DFT results

monoclinic potassium chlorate | vdW-DF3-opt2 | atomic volume 16.8 Å^3/atom; vs experiment: volume = 17.05 Å³/atom (diffraction)
orthorhombic NaAuTe (Pmma, orthorhombic) | r2SCAN+rVV10 | magnetic moment 0.00 Bohr magnetons per atom
Li2Zr(CN2)3 (R-3c) | PBEsol, harmonic | lowest Γ-point optical phonon frequency (PBEsol, negative if imaginary) 11 cm-1 | PBEsol maximum zone-center phonon frequency without the nonanalytic term 2243 cm-1 | PBEsol frequency of the softest cell-doubling mode (negative values denote imaginary modes) 9 cm-1 | PBEsol frequency of the most unstable phonon mode (negative, or 0 if no mode is unstable) 0 cm-1 | maximum phonon frequency (PBEsol) 2243 cm-1 | PBEsol mean phonon frequency ⟨ω⟩ 547 cm-1
orthorhombic K$_2$PtAs$_2$ (Cmcm, orthorhombic) | r2SCAN+rVV10 | magnetic moment 0.00 Bohr magnetons per atom
rhombohedral scandium chloride (R$\bar{3}$, rhombohedral) | r2SCAN+rVV10 | formation energy per atom -2.51 eV per atom; vs experiment: formation enthalpy = -900.2 kJ/mol (298 K)
tetragonal sulfur diiodide (P4$_2$nm, tetragonal) | DFT (r2SCAN) | atomic volume 39.1 Å^3/atom
tetragonal La$_3$In$_4$Ge (I4/mcm, tetragonal) | DFT (r2SCAN) | density 6.87 g/cm^3 | ΔE vs. competing phases 10 meV per atom | cohesive energy 3.89 eV per atom | density of states at the Fermi energy 0.72 per eV per atom
InSnCl3 (Cmcm) | hybrid DFT (HSE06) | calculated minimum direct band gap 2.75 eV
orthorhombic calcium bromide (Pbcn, orthorhombic), temperature: 300 | r2SCAN+rVV10 | Γ$_{4ph}$/Γ$_{total}$ of heat-carrying phonons at room temperature (r2SCAN, BTE) 21 % | phonon mean-free-path at a normalised accumulated thermal conductivity of 0.5 at room temperature (Peierls–Boltzmann equation, r²SCAN) 5.6 nm
trigonal Zr$_3$Ru$_2$Pd (P$\bar{3}$m1, trigonal), wavelength: 633, thickness: 10 | DFT (PBE) | average 700–1350 nm optical absorption per particle volume for a small spherical nanoparticle in water 5.3 μm² per μm³ | imaginary part of the interband dielectric function averaged over 800–2500 nm 47.2
rhombohedral tristrontium tungstate (R$\bar{3}$, rhombohedral) | DFT (r2SCAN) | formation energy per atom -2.97 eV per atom
Sr2ThS3 (P-3m1) | DFT (PBEsol) | formation energy per atom -2.04 eV per atom
hexagonal Ca$_3$PtAu$_4$ (P$\bar{6}$, hexagonal) | DFT (r2SCAN) | formation energy per atom -0.83 eV per atom
Co3Ge4 (I4122) | r2SCAN, from the Fermi surface | average Drude plasma frequency 2.59 eV
rhombohedral BiGaO$_3$ (R3c, rhombohedral) | DFT (PBEsol) | density 9.01 g/cm^3
hexagonal LaCuSi (P6$_3$/mmc, hexagonal) | DFT (r2SCAN) | density 5.95 g/cm^3 | ΔE vs. competing phases -44 meV per atom | cohesive energy 4.84 eV per atom | density of states at the Fermi energy 0.25 per eV per atom
Cs2MgSiO4 (Cmc21) | DFT (r2SCAN) | high-frequency dielectric constant ε$_∞$ (r2SCAN) 2.73
orthorhombic Er$_2$NiSn$_6$ (Cmmm, orthorhombic) | DFT (r2SCAN) | density 8.59 g/cm^3 | ΔE vs. competing phases -14 meV per atom | density of states at the Fermi energy 0.30 per eV per atom
triclinic C$_4$H$_3$ON (P$\bar{1}$, triclinic) | hybrid DFT (HSE06) | calculated electronic band gap 3.04 eV
D019 yttrium trialuminide (P6$_3$/mmc, hexagonal) | DFT (r2SCAN) | logarithmically averaged phonon energy ħω_log 22.9 meV | twice the first moment of the Eliashberg function α²F(ω) in r2SCAN 213 meV²
Lu2Ni2Pb (Cmmm) | r2SCAN+rVV10 | net transport spin polarization along the majority-spin direction 0.0 % | rms Fermi velocity 5.31 10⁵ m/s | smallest principal plasma frequency 2.12 eV | resistivity–mean free path product 14.0 10⁻¹⁶ Ω m² | (ρλ)_min (best transport axis) 10.2 10⁻¹⁶ Ω m² | resistivity scaling figure of merit ρ$_0$ × λ (worst axis) 48.1 10⁻¹⁶ Ω m²
KCu2As2 (I4/mmm) | anisotropic Eliashberg theory in PBEsol | anisotropic Eliashberg T$_c$ 0.0 K
monoclinic Sr$_3$MgGe$_2$O$_8$ (P2$_1$/c, monoclinic) | DFT (r2SCAN) | atomic volume 13.6 Å^3/atom
orthorhombic TlIn$_2$Cl$_3$ (Cmcm, orthorhombic) | vdW-DF-cx | atomic volume 28.5 Å^3/atom
orthorhombic CaNiZn$_2$ (Cmcm, orthorhombic), (010) surface | learned potential, on a structure that it relaxed and DFT didn't | MLIP adsorption energy of H (MLIP-relaxed structure, no DFT relaxation) -0.39 eV | CO adsorption energy from a machine learning potential (structure relaxed with that potential, not DFT) -1.17 eV | MLIP adsorption energy of H relative to that of CO (MLIP-relaxed structure, no DFT relaxation) 0.78 eV
orthorhombic KZnScTe$_3$ (Cmcm, orthorhombic) | DFT (r2SCAN) | density 4.69 g/cm^3 | ΔE vs. competing phases 8 meV per atom | cohesive energy 3.37 eV per atom
monoclinic YMg$_2$S$_3$ (C2/m, monoclinic) | DFT (r2SCAN) | magnetic moment 0.00 Bohr magnetons per atom
triclinic Li$_2$Si$_6$O$_{13}$ (P$\bar{1}$, triclinic) | r2SCAN+rVV10 | formation energy per atom -2.93 eV per atom
trigonal HgAs$_2$O$_6$ (P$\bar{3}$1m, trigonal) | r2SCAN, of the electrons alone, at long wavelengths | index of refraction 2.086 | optical birefringence 0.054
orthorhombic gallium antimonate (Cmmm, orthorhombic) | DD-r2SCANH with spin-orbit coupling | calculated electronic band gap 4.35 eV
hexagonal CsSrAs (P$\bar{6}$2m, hexagonal) | r2SCAN+rVV10 | formation energy per atom -0.84 eV per atom
hexagonal La$_3$CuSnS$_7$ (P6$_3$, hexagonal) | DFT (r2SCAN) | density 4.82 g/cm^3 | ΔE vs. competing phases -38 meV per atom | cohesive energy 5.09 eV per atom; vs experiment: density = 4.922 g/cm³ (hexagonal, calculated from X-ray cell)